First-principles data

DFT (r2SCAN) predicts that gamma2-Al₈Mn₅ (R3m, No. 160) has a maximum local moment m_max of 3.19 μ_B, a saturation magnetic polarisation J_s of 0.00 T, an absolute DOS spin polarization at E_F of 0.0 % and an energy change from FM to the most stable non-FM ordering of -30 meV per magnetic atom.

DFT (PBE) predicts that BrHgLiS (Pmma, No. 51) has a volume of 27.2 Å³/atom.

r2SCANh predicts that strontium ferrate(VI) (SrFeO₄) (I4₁/amd, No. 141) has a calculated band gap of 2.75 eV.

r2SCAN+rVV10 predicts that tungsten trifluoride (WF₃) (P6₃/mcm, No. 193) (non-spin-polarized) has a ρ of 7.72 g/cm3, a cohesion energy of 4.60 eV atom⁻¹ and a total density of states (TDOS) at E_F of 0.338 per eV per atom.

hybrid DFT (HSE06) gives Ag₂As₂Ba (I4/mmm, No. 139) a total magnetic moment per atom of 0.00 Bohr magnetons per atom.

DFT (r2SCAN) predicts that LiSbSe2 (Cm) has a calculated band gap of 0.33 eV.

an optimally tuned hybrid (PBE-based) gives Hg₂O₄Si (P4₂/n, No. 86) a tuned fraction of short-range exact exchange of 30.0 % and a spread of the WF selected for tuning of 0.95 Å².

As measured, Cr3Pt (Pm-3n) has a volume of 13.03 Å³/atom (diffraction). DFT (r2SCAN) gives Cr3Pt (Cmcm) a volume of 14.3 Å³/atom.

Experimentally, VN (NaCl type, Fm-3m) has a cohesive energy of 6.34 eV per atom. Experimentally, VN (cubic, Fm-3m) has a density of 6.11 g/cm³. DFT (r2SCAN) gives vanadium nitride (VN) (P6₃/mmc, No. 194) a ρ of 6.38 g/cm3, a decomposition energy (negative if stable) of 101 meV per atom, a cohesion energy of 5.98 eV atom⁻¹ and a total density of states (TDOS) at E_F of 0.31 per eV per atom.

DFT (PBE) predicts that Cs3Tl3Bi2 (Cmcm) has a formation energy of -0.29 eV atom⁻¹.

DFT (r2SCAN) gives Nb3Si2 (P4/mbm) a ρ of 7.01 g/cm3, a decomposition energy (negative if stable) of 16 meV per atom, a cohesion energy of 6.43 eV atom⁻¹ and a total density of states (TDOS) at E_F of 0.66 per eV per atom.

r2SCANh predicts that CuPN2 (R-3m) has a volume of 8.9 Å³/atom.